DFT results

| Formula | Space group | System | Functional | Remark | Result | experimental value |
|---|---|---|---|---|---|---|
| polar orthorhombic (Pca21) ZrO2 with Ge on 6.25% of the cation sites | - | stress-free, one quasi-random Zr30Ge2O64 cell, lowest unconstrained path found for polarization reversal in 32 formula units | DFT-PBEsol | not checked against measurements; the path passes a structure below both polar states | switching barrier 7.7 meV per formula unit | - |
| L12 scandium trialuminide | - | - | RPA@PBEsol//rev-vdW-DF2 | not checked against measurements | formation energy -0.46 eV/atom | formation enthalpy = -174 kJ/mol (L12 ordered cubic, 300 K) |
| a free-standing (100) film of 6 cation layers cut from antipolar orthorhombic (Pbca) HfO2 | - | indexed on a 10.0 × 5.2 × 5.0 Å cell, with 1 × (O added as a peroxide) on each face per 26 Å² cell | r2SCAN+rVV10 | not checked against measurements; the k-mesh can miss a band edge | ionisation energy (mean of both faces) 7.31 eV; electron affinity (mean of both faces) 3.01 eV; computed band gap (counting any surface states) 4.30 eV | - |
| Σ3 [1-10] (552)/(112) asymmetric tilt boundary in CsCl-type RhAl | - | - | DFT-PBEsol | not checked against measurements | grain boundary energy 1.602 J/m² | - |
| wurtzite AlN | P63mc | As on N's site, charge 0 | DFT-r2SCAN | such values missed their lab check | initial-state N 1s binding-energy shift from the perfect crystal (mean over 3 atoms 3.2 Å from the defect's centre, the lower in value of 2 sorts there) -0.15 eV; initial-state N 1s binding-energy shift from the perfect crystal (mean over 7 atoms 3.2 Å from the defect's centre, the higher in value of 2 sorts there) -0.04 eV; initial-state N 1s binding-energy shift from the perfect crystal (one atom 4.9 Å from the defect's centre) 0.31 eV | - |
| Mg-substituted wurtzite ZnO (58.3% cation-site substitution) | - | σ = 0, monodomain, single SQS configuration, Mg28Zn20O48 | DFT-PBEsol | not checked against measurements | elastic constant C11 194 GPa; elastic constant C12 109 GPa; elastic constant C13 98 GPa; elastic constant C33 166 GPa; elastic constant C44 45 GPa | - |
| second transition state in the aqueous cleavage of the Si-O bond of Si(OH)F2-OH by HF | - | 3 further explicit waters, etchant at 1 mol/L, associative path; at this point: H transfer | ωB97M-V/SMD//B3LYP-D4 | - | Si-O Wiberg bond order (bond to the leaving group) 0.61; intrinsic atomic orbital charge on the central Si 2.02 e; intrinsic atomic orbital charge on the leaving O -0.79 e | - |
| transition structure for forming Si(CH3)3 and H2O from SiH(CH3)3 and OH by gas-phase abstraction | - | on the doublet potential energy surface | ωB97X-D3(BJ) | - | Si-H distance (breaking bond) 1.50 Å; Si-H Mayer bond order (breaking bond) 0.91; O-H distance (forming bond) 2.56 Å; O-H Mayer bond order (forming bond) 0.00 | - |
| alpha-alumina | R-3c | vacancy on the aluminum sublattice (V_Al), charge +3, spin 2, about C1 symmetry, nucleus: O with 1 O at 1.49 Å and 2 Al at 2.08 to 2.15 Å, 2.67 Å from the atom with the most spin | r2SCAN on HSE06 geometries | a lower, rearranged state exists; the state is in doubt; the ground state is unsure; in a test radical the isotropic part was over 25% off the all-electron value | isotropic ¹⁷O hyperfine coupling a -7.16 MHz; axial ¹⁷O hyperfine coupling b (A∥ = a + 2b) 2.83 MHz | - |
| alpha-quartz silica | - | tin substitutional on silicon neighboring a germanium substitutional on silicon (Sn_Si–Ge_Si), defect charge of 0 | DFT-r2SCAN | such values missed their lab check | initial-state O 1s binding-energy shift from the perfect crystal (one atom 4.3 Å from the defect's centre) 0.06 eV; initial-state Si 2p binding-energy shift from the perfect crystal (one atom 4.6 Å from the defect's centre) -0.13 eV; initial-state O 1s binding-energy shift from the perfect crystal (one atom 5.1 Å from the defect's centre) 0.11 eV | - |
| cleavage of hydrogen from surface-bound CH2CHCH, with CHCHCH and H both staying adsorbed, on TaSi2(10-12) terminated by silicon | - | - | harmonic transition-state theory on optB88-vdW//rev-vdW-DF2 | the same calculation in rev-vdW-DF2 missed its lab check on barriers | log10 of the forward rate constant in s⁻¹ (200 °C) 6.7; log10 of the forward rate constant in s⁻¹ (300 °C) 7.8; log10 of the forward rate constant in s⁻¹ (400 °C) 8.5; log10 of the backward rate constant in s⁻¹ (300 °C, per site at unit coverages) 3.5 | - |
| Rh monomer at an A step (square microfacet) on Ir(111) | - | - | transition-state theory on RPBE with r2SCAN+rVV10's prefactor | the same calculation in r2SCAN+rVV10 missed its lab check on barriers; the prefactor is assumed, and may be tenfold off | rate per path of descending the step by exchange (25 °C) 0.12 s⁻¹; rate per path of descending the step by exchange (100 °C) 59 s⁻¹; rate per path of descending the step by exchange (250 °C) 67000 s⁻¹; rate per path of descending the step by exchange (400 °C) 3.3e+06 s⁻¹ | - |
| cubic silicon | Fd-3m | interstitial Ru at the Lomer edge dislocation, Burgers vector 1/2⟨110⟩, line along ⟨110⟩, glide plane (001), core structure: 5/7 ring, one defect per 15.4 Å of line | DFT-r2SCAN | not checked against measurements; the crystal between the cell's cores is strongly sheared | transition level above the bulk valence band (0/-1, at the core) 0.32 eV; transition level above the bulk valence band (0/-1, in the bulk) 0.77 eV | - |
| pseudomorphic Pd film on Ir(111) | - | - | r2SCAN+rVV10 | - | biaxial misfit strain (positive if stretched) (against its own fcc (111)) -1.5 % | - |
| amorphous InGaZnO4 with 6.9 OH groups per square nanometer | - | reaction O-H* + O-W(NtBu)2(NMe2)* → (O)2W(NtBu)2* + HNMe2 (later ligand exchange; following O-H* + W(NtBu)2(NMe2)2 → O-W(NtBu)2(NMe2)* + HNMe2; the grafted W is bonded to one O and one OH of the surface), 1.16 nm² supercell | r2SCAN+rVV10 | this method missed its lab check on barriers; one patch of a glass that a learned potential made | activation barrier 1.01 eV; reverse barrier (from the adsorbed products) 0.45 eV | - |
| the aqueous reaction NH3 + GeH2(GeH3)2 → GeH4 + GeH2(NH2)(GeH3) | - | undissociated molecules at 1 mol/L in pure water, no explicit solvent | PBE0-D3(BJ)/SMD//B3LYP-D4 | checked against only a few measurements | Gibbs energy of reaction at 25 °C 45.5 kJ/mol | - |
| monoclinic zirconia | - | silicon substitutional on zirconium neighboring a nitrogen substitutional on oxygen (Si_Zr–N_O), charge -1, on the O site with 4 Zr at 2.15 to 2.27 Å, atom: N with 1 Si at 1.75 Å and 3 Zr at 2.25 to 2.34 Å, part of the defect | DFT-r2SCAN | - | Bader charge of N (ground state) -1.92 e | - |
| B-substituted wurtzite AlN (4.17% cation-site substitution) | - | (0001) film, in-plane biaxial strain +3%, a single quasi-random Al46B2N48 configuration | DFT-PBEsol | not checked against measurements | lattice constant a 3.184 Å; lattice constant c 4.851 Å | - |
| rock salt magnesium oxide | - | fluorine substitutional on oxygen (F_O), +1 charge state, 1 × 10²⁰ defects per cm³, excluding phonon scattering by free carriers | r2SCAN + T-matrix and Boltzmann transport | this method missed its lab check on dopants that give free carriers | mean phonon-defect scattering rate from the mass change alone (2 THz) 0.0013 ns⁻¹; mean phonon-defect scattering rate from the mass change alone (3 THz) 0.0062 ns⁻¹; mean phonon-defect scattering rate from the mass change alone (4 THz) 0.019 ns⁻¹; mean phonon-defect scattering rate from the mass change alone (6 THz) 0.090 ns⁻¹; mean phonon-defect scattering rate from the mass change alone (8 THz) 0.15 ns⁻¹; mean phonon-defect scattering rate from the mass change alone (12 THz) 12 ns⁻¹ | - |
| Cu(dmap)2 adsorbed on Al-terminated θ-CuAl2(001) precovered with 5.5 CH3 per nm² | - | 1.83 nm² cell, dmap: 1-dimethylamino-2-propoxide | r2SCAN+rVV10//rev-vdW-DF2 | the same calculation in rev-vdW-DF2 missed its lab check on clean surfaces; the surface itself rearranges; the layer rearranges into a higher form than its reference, and a lower one may exist | adsorption energy (negative if bound) -3.80 eV | - |
| Rh(211) with adsorbed CH2CCCHCHCHC | - | - | rev-vdW-DF2 | this method missed its lab check | formation energy (against CH4(g) and H2(g)) 5.87 eV | - |
| rutile TiO2 with 1 Sc for Ti and 1 P for Ti in 8 formula units | - | lowest arrangement found, stress-free, space group Cm, the ideal rutile cell's axes a ≤ b | PBEsol on r2SCAN+rVV10 geometries | not checked against measurements | mean Born effective charge of Ti along a 5.49 e; mean Born effective charge of Ti along b 5.49 e; mean Born effective charge of Ti along c 7.15 e; mean Born effective charge of P along a 5.13 e; mean Born effective charge of P along b 5.13 e; mean Born effective charge of P along c 5.58 e | - |
| gas-phase dissociation MgCl(OMe) → MgCl + OCH3 | - | - | CCSD(T)//ωB97X-D3(BJ) | not checked against measurements | bond dissociation energy at 0 K 4.16 eV | - |
| unimolecular gas-phase decomposition of ZrF(OH)3 to ZrF(OH)2 + OH | - | - | ωB97M-V//ωB97X-D3(BJ) | not checked against measurements | bond dissociation energy at 0 K 5.44 eV | - |
| Y-substituted wurtzite Al0.67Sc0.33N (8.33% cation-site substitution) | - | (0001) film, in-plane biaxial strain -2%, a single quasi-random Al28Sc16Y4N48 configuration | DFT-r2SCAN | not checked against measurements | lattice constant a 3.262 Å; lattice constant c 5.165 Å | - |
| amorphous In-Zn-O with In:Zn = 2:1 | - | O atom (bonded to 2 In and 2 Zn at 1.95 to 2.21 Å), quenched sample no. 1, free of defects | r2SCAN with semicore states | such values missed their lab check; a learned potential made the glass; the sign means little, as η is near 1 | quadrupole coupling C_Q of ¹⁷O 1.33 MHz | - |
| the gas-phase ion-pair formation e⁻ + Zr(GeH3)Cl3 → ZrCl3⁺ + GeH3⁻ + e⁻ | - | - | PBE0-D3(BJ)//ωB97X-D3(BJ) | not checked against measurements | thermochemical threshold energy at 0 K 8.56 eV | - |
| tetragonal (P42/nmc) ZrO2 with N on 3.12% of the anion sites and compensating vacancies on 1.56% of the O sites | - | clamped to the polar phase's (001) plane at +2% biaxial strain, in its own lowest orientation, Zr32O61N2 cell | HSE06 on r2SCAN+rVV10 geometries | not checked against measurements; the tetragonal cell is distorted, and is tetragonal only on average | computed band gap (counting any defect levels) 4.62 eV | - |
| gas-phase dissociative electron attachment e⁻ + Ru(EtCp)Et(CO)2 → RuEt(CO)2⁻ + EtCp | - | - | ωB97M-V//ωB97X-D3(BJ) | not checked against measurements | thermochemical threshold energy at 0 K 2.25 eV | - |
| an isolated pair of neutral Cs and La atoms | - | lowest electronic state found, relative to the separate atoms | scalar-relativistic MP2 | not checked against measurements | interaction energy (0.9 Å apart) 528.9 eV; interaction energy (1 Å apart) 354.9 eV; interaction energy (1.1 Å apart) 248.4 eV; interaction energy (1.2 Å apart) 178.2 eV; interaction energy (1.3 Å apart) 129.3 eV; interaction energy (1.4 Å apart) 94.69 eV | - |
| tetragonal P42/nmc ZrO2 with Y substituting 6.25% of the cation sites and charge-compensating vacancies on 1.56% of the O sites | - | εxx = εyy = +2% referred to the polar phase's (001) plane, this phase's own lowest-energy orientation, one SQS realization, Zr30Y2O63 | r2SCAN+rVV10 | this method missed its lab check; the tetragonal cell is distorted, and is tetragonal only on average | energy relative to the polar Pca21 film 9.7 meV per formula unit | - |
| gas-phase abstraction Ir(EtCp)(cod) + CH3 → Ir(cyclo[C(CHCH3)CHCHCHCH])(cod) + CH4 | - | cod: 1,5-cyclooctadiene | ωB97X-D3(BJ) | - | reaction entropy at 298 K and 1 bar 2.9 J/(mol K); zero-point contribution to the reaction enthalpy 2.0 kJ/mol | - |